DFT results

With PBEsol, we obtain for blue gold (In<sub>2</sub>Au) (-2% axial strain in the [110] direction) a volume of 23 Å³/atom. In the lab, unstrained In2Au (Fm-3m) shows a volume of 22.91 Å³/atom (diffraction).